DFT results

PBEsol run on CsCl-type nickel monoaluminide finished: single-crystal elastic constant C44 = 129.2 GPa, ν_VRH = 0.305, longitudinal sound velocity vl (polycrystalline) = 6.772 km/s, S-wave velocity of the polycrystalline material = 3.585 km/s, Debye temperature from elastic constants = 525.3 K [experiment: C44 = 112.1 GPa (B2), Poisson's ratio = 0.31 (single crystal, aggregate average of measured single-crystal constants)]